First-principles data

[PET-OMAD-S (machine-learned potential)] YBaAs (space group No. 139), biaxially strained by -1% in the (110) plane: volume per atom = 26.9 Å3/atom
[r2SCAN] trigonal NbLiO3, uniaxial [1-100] strain of -3%, laterally clamped (remark: doubtful): effective mass of electrons = 1.14 m_0
[MACE-MPA-0 (machine-learned potential)] TiTaSi4 (space group Amm2), +1.5% biaxial strain in the (001) plane: volume per atom = 14.8 Å3/atom
[GFN1-xTB (tight binding)] WMoS4, sheet, +2% uniaxial strain in its plane, at right angles to a shortest lattice vector: calculated band gap = 1.53 eV
[PBEsol] beta-Si3N4 (space group No. 176): frequency of the lowest Γ-point optical mode (negative values denote imaginary frequencies) = 174.2 cm^-1, average high-frequency dielectric constant = 4.317; vs measured: electronic permittivity = 4
[rev-vdW-DF2] HfMo3S8 (space group No. 187): volume per atom = 18.8 Å3/atom
[r2SCAN+rVV10] NbSn2Se3Te3 (space group No. 156) (remark: doubtful: it includes the strain energy of another functional's geometry): ΔE_f = -0.36 eV/atom
[PBEsol] Al2BiLaO6 (space group No. 155), biaxially strained by +2% in the (0001) plane: volume per atom = 11.1 Å3/atom
[Tersoff (force field)] GeSi4 (space group R3m), +3% uniaxial strain along [0001]: energy difference ΔE with respect to the unstrained lattice = 9.309 meV/atom, axial stress under uniaxial loading (tensile positive) = 4.828 GPa
[HSE06] HfTiS4 (space group P-4m2): calculated minimum direct band gap = 1.134 eV
[PBE] TiBaO2S (space group No. 123), in the unit cell of PbTiO2S: m_h* (harmonic average over directions) = 0.531 m_0
[r2SCAN+D3(BJ)-ATM] 4H-GaSe, biaxially strained by -1.2% in the (0001) plane: volume per atom = 24.3 Å3/atom; vs measured: unstrained GaSe (P63mc): volume = 24.41 Å³/atom (diffraction)
[PBE0@PBE] BN (space group No. 42): calculated minimum direct band gap = 6.668 eV; vs measured: BN (hexagonal (layered), P63/mmc): smallest direct gap = 6.42 eV (film, 300 K, photocurrent excitation spectroscopy)
[SevenNet-0 (machine-learned potential)] Nb4BiAgO12 (space group No. 2) (remark: without LO-TO splitting): highest optical phonon frequency at Γ = 914 cm^-1
[LDA] GeSe, 2D slab, +2.25% equibiaxial in-plane strain: ionization potential = 5.20 eV
[GFN1-xTB (tight binding)] WNb3Se7Te (space group P3m1), +0.75% biaxial strain in the (0001) plane: volume per atom = 17.9 Å3/atom